Simulation summary

crystal	space group	system	method	remark	calculated bandgap energy [eV]	lab value
KBiZr2O6	Pmm2	-	HSE06@PBE	-	4.77	-
V4Au5	I4/mmm	-	LDA (VWN)	-	0.00	-
α-quartz GeO2	P3221	under biaxial strain of +1% in the (10-10) plane	HSE06@PBE	-	5.01	unstrained GeO2 (hexagonal, quartz type, P3121): band gap = 6.6 eV
AgBr	F-43m	-	PW91	-	1.07	AgBr (Fm-3m): band gap = 2.69 eV (4.2 K, optical absorption)
TiSi2C3	P3m1	-	optB88-vdW	-	0.00	-
CdAs2O6	P-31m	ε_biax = +1.5% in the (0001) plane, all other strains zero	DFT-PBEsol	-	1.82	-
HfZr3O8	Amm2	-	DFT-PBE	-	4.16	-
Ga3AlP4	Pmm2	sheared by +3.38% between the [100] and [010] axes	GW (G0W0@PBE)	-	2.00	-
BaSnO3	Imma	[001] axis strained by +1.6%, remaining dimensions unchanged	HSE06@PBE	-	2.27	unstrained BaSnO3 (perovskite, Pm-3m): band gap = 3.1 eV
VFe2Sn	Fm-3m	-	DFT-PBE	not the ground state	0.00	-
CdZnTe2	P3m1	-	HSE06@PBE	-	1.53	-
vacancy-ordered double perovskite Cs2PtCl6	Fm-3m	-	DFT-PBE	-	1.83	optical gap = 2.16 eV (powder)
GaTe	P63/mmc	-	rev-vdW-DF2	doubtful	0.00	GaTe (C2/m): band gap = 1.66 eV (298 K)
SrPd5	P6/mmm	-	DFT-PBEsol	-	0.00	-
Ge2AsP	-	sheet, strained +4.5% along both in-plane axes	DFT-HSE06	-	1.65	-
wurtzite CdSe	-	pressurized to 2 GPa	DFT (LDA)	-	0.48	CdSe (P63mc) at ambient pressure: band gap = 1.7 eV (bulk)